First-principles data

At the PBEsol level, Co4 Fe1 Ga2 Mn1 in R3m ((11-20)-plane biaxial strain: +2.4%) shows a total magnetic moment per atom of 1.15 μB/atom.

At the PBEsol level, Fe1 Ir3 in P63/mmc (remark: not the ground state) shows a total magnetic moment per atom of 0.63 μB/atom.

At the r2SCAN level, As4 Cd1 Ge2 Mn1 in I-4 shows a total magnetic moment per atom of 0.63 μB/atom.

According to r2SCAN+SOC, ScCoC in P42/mmc (spins ferromagnetic) (remark: doubtful) has a total magnetic moment per atom of 0.31 μB/atom.

At the r2SCAN level, Co7 Cu1 Ni2 in P3m1 (-3.6% strain along [0001], no Poisson relaxation) shows a total magnetic moment per atom of 1.37 μB/atom.

According to r2SCAN, Fe3 Ni7 Pd1 Pt1 in Pmm2 has a total magnetic moment per atom of 1.30 μB/atom.

According to r2SCAN, Cr2 Cu5 Ni1 in I4/mmm (in the Cr2Co5Ni lattice) has a total magnetic moment per atom of 1.11 μB/atom.

According to SOGGA, Ba3SrFe2Se9 in P3m1 (at 1.5 GPa) (remark: not the ground state) has a total magnetic moment per atom of 0.01 μB/atom.

According to TM, Cr1 Cu3 in Pmmn (remark: not the ground state) has a total magnetic moment per atom of 0.87 μB/atom.

According to PBEsol, Cr1 Li1 Te2 in R-3m has a total magnetic moment per atom of 0.75 μB/atom.

According to r2SCAN, Co1 Cu1 In2 Ni2 in P3m1 (+3% (0001) biaxial strain, out-of-plane dimension fixed) has a total magnetic moment per atom of 0.29 μB/atom.

At the HSE06 level, In4 Mn1 Pd5 in P4/mmm (in the Mg4MnPd5 lattice) shows a total magnetic moment per atom of 0.47 μB/atom.

At the PBEsol level, vanadium(IV) sulfide in Pa-3 (moments aligned ↑↑↓↓) shows a total magnetic moment per atom of 0.00 μB/atom.

At the AM05 level, C4 Ta1 Ti2 V3 in P-3m1 shows a total magnetic moment per atom of 0.18 μB/atom.

At the rVV10 level, Al1 Ni5 in Cmmm shows a total magnetic moment per atom of 0.24 μB/atom.

According to vdW-DF, CoPd5 in P-6m2 (+0.8% biaxial strain in the (0001) plane) has a total magnetic moment per atom of 0.53 μB/atom.

According to r2SCAN, Fe3 Mn1 Pd1 Pt5 in Pmm2 (in the MnFe3PdNi5 lattice) (remark: doubtful: it relaxed to a cell whose proportions differ from the given one's by over 8%) has a total magnetic moment per atom of 1.49 μB/atom.

At the r2SCAN level, Au1 Cu1 Fe2 O4 in P-6m2 (in the AgCuFe2O4 lattice) (remark: doubtful: a control may not isolate what it is meant to, or may not be quite as described) shows a total magnetic moment per atom of 1.23 μB/atom.

According to PBEsol+SOC, UCu2Si2 in I4/mmm has a total magnetic moment per atom of 0.00 μB/atom. When it is measured, the saturation moment per atom is 0.31 μB (single crystal, 4.2 K, magnetisation).

At the BEEF-vdW level, Co1 Fe1 Ni3 in R3m (at 8 GPa) shows a total magnetic moment per atom of 1.20 μB/atom.

At the HSE06 level, Mn1 Te4 Ti1 in P-3m1 ((0001)-plane biaxial strain: +1.5%) shows a total magnetic moment per atom of 0.54 μB/atom.

At the PBEsol level, TaCo4Si5 in P4/mmm (on the lattice of TaCo4Al5) shows a total magnetic moment per atom of 0.16 μB/atom.

At the PBE level, Rb4Ni7Sn2 in R-3m shows a total magnetic moment per atom of 0.00 μB/atom.

At the MVS level, Cu5 O8 in F-43m (remark: doubtful) shows a total magnetic moment per atom of 0.38 μB/atom.

At the vdW-DF-cx level, MnIr2Zn in P4/mmm (remark: not the ground state; doubtful) shows a total magnetic moment per atom of 0.18 μB/atom.

According to HISS, Fe1 Mn2 Ni8 Pt1 in Cm ((100)-plane biaxial strain: -1.6%) has a total magnetic moment per atom of 1.43 μB/atom.

According to r2SCAN, As2 Mn1 Mo1 in Pmn21 (up-down-up-down spin configuration) has a total magnetic moment per atom of 0.00 μB/atom.

According to PBEsol+SOC, Rb1 Se2 Tm1 in R-3m has a total magnetic moment per atom of 0.42 μB/atom.

At the rVV10 level, Hf2 S8 Ta1 V1 in P3m1 (in the Hf2TaZrS8 lattice) (remark: doubtful) shows a total magnetic moment per atom of 0.09 μB/atom.

According to MS1, Y3Fe2B2N3 in I4/mmm (spins ferromagnetic) has a total magnetic moment per atom of 0.25 μB/atom.

At the PBEsol level, Fe2 Hf1 O9 Sr3 in P4/mmm shows a total magnetic moment per atom of 0.44 μB/atom.

According to SCAN, Mo2Ag2NiAl3 in P4mm has a total magnetic moment per atom of 0.21 μB/atom.